First-principles data

AgInGeTe4 in I-4, Sb on Ge's site / r²SCAN+rVV10 with HSE06 band edges (remark: further charges may be stable) / (+/0) defect level above the top of the valence band: 0.75 eV / (+/0) defect level below the bottom of the conduction band: 0.60 eV
(001)-oriented triclinic NbSbF10 surface in P-1, F-terminated, with F beneath / r²SCAN+rVV10 / average surface stress (f_xx + f_yy)/2 (positive in tension): 0.1 N/m
Zr(O1−xSx)2 (x = 0.375) in P2_1/c, randomly mixed alloy / r2SCAN (remark: The cell didn't keep the structure that is given, since its atoms moved up to 1.4 Å from their sites, so its values are those of a distorted form) / ΔE_f: -2.81 eV per atom
(101)-oriented triclinic FeSnF4 surface in P-1, F-terminated, with Fe beneath, from the bulk band edges / HSE06 / ionization potential (IP): 5.55 eV
Ge2TeSe in Pm, Te vacancy / r²SCAN+rVV10 with HSE06 band edges (remark: further charges may be stable) / (2+/0) defect level above the top of the valence band: 0.10 eV / (2+/0) defect level below the bottom of the conduction band: 0.10 eV
cubic Cu12Sb4S13 in I-43m / r2SCAN / mean atomic volume: 18.9 Å³ per atom; vs experiment: volume 19.00 Å³/atom (295 K, diffraction)
(10-10)-oriented trigonal Sc3Mg2In surface in P-3m1, ScMg-terminated, with ScIn beneath / r2SCAN / electron work function: 3.46 eV
trigonal Mg2Al2S5 in P-3m1, silicon substitutional on aluminum (Si_Al) / r²SCAN+rVV10 with HSE06 band edges / (+/-) defect level above the top of the valence band: 1.81 eV / (+/-) defect level below the bottom of the conduction band: 1.12 eV
BaCa2MgSi2O8 in P-3, Ca vacancy / r²SCAN with HSE06 band edges / (2+/0) defect level above the top of the valence band: 0.34 eV / (2+/0) defect level below the bottom of the conduction band: 6.60 eV / (-/2-) defect level above the top of the valence band: 2.00 eV / (-/2-) defect level below the bottom of the conduction band: 4.93 eV
ZrSiO4 in I41/amd, P on Si's site next to a vacancy of O / HSE06 (remark: some electrons of P_Si(-3) may be the host's own) / pair binding energy for Fermi level at the host's own trapped electron's level (energy cost of separating the pair): 1.45 eV
CaNbO4 in P-1, (100) surface, ending in O over O and Ca / r2SCAN / average surface stress (f_xx + f_yy)/2 (positive in tension): 0.9 N/m
Ruddlesden-Popper SrLa2Al2O7, vacant oxygen site (Va_O), 2b (0, 0, 0.5) / HSE06 (remark: further charges may be stable) / (2+/+) defect level above the top of the valence band: 3.64 eV / (2+/+) defect level below the bottom of the conduction band: 0.74 eV / (+/0) defect level above the top of the valence band: 4.12 eV / (+/0) defect level below the bottom of the conduction band: 0.26 eV
(101)-oriented anti-ThCr2Si2-type Gd2BiO2 surface, Gd-terminated, with O beneath / r2SCAN / average surface stress (f_xx + f_yy)/2 (positive in tension): -0.3 N/m
(010)-oriented orthorhombic LiCa2Si3 surface in Pnnm, Li-terminated, with Ca beneath / r2SCAN / Δz of surface Li (positive away from the slab center): -0.10 Å
(001)-oriented monoclinic SrVHTeO6 surface in P2_1/c, H-terminated, with O (out of TeO), O, O, Te (out of TeO) and VO beneath / r2SCAN / energy of occupied surface states above the valence band maximum: 0.24 eV / average surface stress (f_xx + f_yy)/2 (positive in tension): 0.4 N/m
GaSe1−xSx (x = 0.375) in P6_3/mmc, randomly mixed alloy / r²SCAN+rVV10 / average Ga–Se bond length: 2.45 Å / average Ga–S bond length: 2.34 Å
(11-20)-oriented hexagonal Ti3Se4 surface in P6_3/m, terminated by half a layer of Se, with Ti beneath / r2SCAN / local moment on the titanium atoms nearest the surface: 0.63 μ_B
diamond cubic silicon in Fd-3m, pair made of a substitutional aluminum impurity and a substitutional platinum impurity (Al_Si–Pt_Si) / r2SCAN / pair binding energy for Al_Si^- + Pt_Si^2+ ⇌ (Al_Si–Pt_Si)^+ (energy cost of separating the pair): 1.12 eV / pair binding energy for Al_Si^- + Pt_Si^+ ⇌ (Al_Si–Pt_Si)^0 (energy cost of separating the pair): 0.85 eV / pair binding energy for Al_Si^- + Pt_Si^0 ⇌ (Al_Si–Pt_Si)^- (energy cost of separating the pair): 0.60 eV
(010)-oriented orthorhombic TmNiGa2 surface in Cmcm, Tm-terminated, with 2 Ga beneath / r2SCAN / average surface stress (f_xx + f_yy)/2 (positive in tension): 0.6 N/m
(10-12)-oriented trigonal LaAgZnAs2 surface in P3m1, As-terminated, with Ag beneath, from the bulk band edges / r2SCAN / electron affinity (EA): 3.42 eV
orthorhombic Hg2CdTe2Se in Cmc2_1, vacant selenium site (Va_Se) / HSE06 (remark: further charges may be stable) / (2+/+) defect level above the top of the valence band: 0.47 eV / (2+/+) defect level below the bottom of the conduction band: 0.01 eV / (+/0) defect level above the top of the valence band: 0.48 eV / (+/0) defect level below the bottom of the conduction band: 0.00 eV
tetragonal SrAgTeF in P4/nmm, neutral vacant tellurium site (Va_Te), μ_Te at the Te-rich limit / r2SCAN / formation energy before geometry optimization: 3.05 eV / change in net magnetic moment: 0.0 μ_B
monoclinic Ge2SiAs3 in C2/m / r²SCAN+rVV10 with HSE06 band edges / p-type doping limit above the VBM: -0.44 eV / n-type doping limit below the CBM: -0.02 eV
(01-12)-oriented corundum-type vanadium(III) oxide surface in R-3c, O-terminated, with V beneath / r2SCAN / local moment on the vanadium atoms nearest the surface: 1.34 μ_B
Y3Cu3Sb4 in I-43d, Te on Sb's site, in the growth that favours it most / r²SCAN with HSE06 band edges / formation energy (E_F = E_g/2): 0.79 eV
4H-silicon carbide, pair made of a sulfur substitutional on carbon and a vacant carbon site (S_C–Va_C) / HSE06 / pair binding energy for S_C^2+ + Va_C^+ ⇌ (S_C–Va_C)^3+ (energy cost of separating the pair): -0.22 eV / pair binding energy for S_C^2+ + Va_C^0 ⇌ (S_C–Va_C)^2+ (energy cost of separating the pair): 0.97 eV / pair binding energy for S_C^+ + Va_C^0 ⇌ (S_C–Va_C)^+ (energy cost of separating the pair): 2.04 eV / pair binding energy for S_C^+ + Va_C^- ⇌ (S_C–Va_C)^0 (energy cost of separating the pair): 3.08 eV
I-copper tungsten sulfide in I-42m, nitrogen substitutional on sulfur (N_S), at the defect's most favorable μ limit / r²SCAN+rVV10 with HSE06 band edges / formation energy (E_F = E_g/2): 2.70 eV
Ag2BeSiS4 in I-4, (112) surface, ending in half a plane of S over 2 S and Ag2BeSi, from the bulk band edges / r2SCAN / electron affinity (EA): 3.87 eV
(111)-oriented Heusler Pd2MnIn surface, terminated by half a layer of Mn, with Pd beneath / r2SCAN / electron work function: 3.81 eV
orthorhombic K3NbSe4 in Pnma, nitrogen substitutional on selenium (N_Se), 4c (0.19, 0.25, 0.76) / r²SCAN+rVV10 with HSE06 band edges (remark: further charges may be stable) / ZPL energy for electron capture by the 0 charge state: 1.72 eV / reorganization energy for electron capture by the q = 0 defect: 0.38 eV / mean phonon energy E_ph for capture of an electron by the 0 charge state: 21 meV / lower limit on the Huang–Rhys factor for electron capture by a center of charge 0: 17.7 / classical barrier height E_b for radiationless electron capture at defect charge 0: 1.19 eV / luminescence band maximum for radiative capture of an electron by the defect with charge 0: 1.34 eV
(33-1)-oriented monoclinic MgBe2Se3 surface in Cc, Se-terminated, with MgBe2Se beneath / r2SCAN / average surface energy: 0.50 J m⁻² / empty surface state depth below E_C: 0.12 eV / average of the principal surface stresses (mean of both faces, tension positive): 0.3 N/m
beta-Si3N4 in P63/m, interstitial H next to interstitial O / PBE0 (remark: the host may rearrange around O_i(-2)) / pair binding energy for H_i^- + O_i^2- ⇌ (H_i–O_i)^3- (energy cost of separating the pair): -0.66 eV